1. PtTe2O8 in C2/m: r2SCAN+rVV10 electron effective mass 0.51 mₑ
2. KCdCrBr₆ in P312, #149, +1% biaxial strain in the (0001) plane: HSE06 hybrid DFT strain along the (0001) plane normal -1.224 %
3. Hf₃Zr₃RhSb₂ in P-62m, #189: PET-MAD-S 1.6 (machine-learned potential) Hill shear modulus 54.31 GPa, Hill-averaged Young's modulus 140.6 GPa, elastic stiffness c11 193.8 GPa, elastic stiffness c12 83.53 GPa, elastic stiffness c13 84.92 GPa, elastic stiffness c33 141.1 GPa
4. kesterite Cu₂ZnSnS₄, at 8 GPa: HSE06 hybrid DFT cell volume per atom 18.4 Å³ per atom [experiment: Cu2ZnSnS4 (I-4) at ambient pressure: volume = 20.02 Å³/atom (293 K, diffraction)]
5. LaCeCu₂Ge₂ in P-6m2, #187, on the lattice of LaCeCu2Si2: DFT (PBEsol) net magnetic moment μ 0.13 μ_B/atom
6. MnV2B4 in Immm, on the lattice of MnFe2B4: HSE06 hybrid DFT calculated E_gap 0.00 eV
7. KAlSe₂ in I-42d, #122, at 6 GPa: WC cell volume per atom 23.6 Å³ per atom
8. MgCd₂Zn₃S₆ in P3m1, #156: GLLB-SC directionally averaged hole effective mass (harmonic mean) 0.658 mₑ
9. Hf6CoSe2 in P-62m: MACE-MPA-0 (machine-learned potential) (remark: without LO-TO splitting) top zone-centre optical mode 200 cm^-1
10. SrCrF6 in Fm-3m: SCAN electronic density of states near the Fermi level (within about 0.2 eV) 0.976 states/eV per atom, spin polarization near the Fermi level 100 %, max. atomic spin moment ms 1.983 Bohr magnetons
11. MgMnSe₂ in P-4m2, #115, +2% biaxial strain in the (001) plane, other dimensions held: GW (G₀W₀@r2SCAN) calculated E_gap 2.67 eV
12. rock salt PuSb: MACE-MPA-0 (machine-learned potential) structural energy difference relative to the Pm-3m form -25.03 meV per atom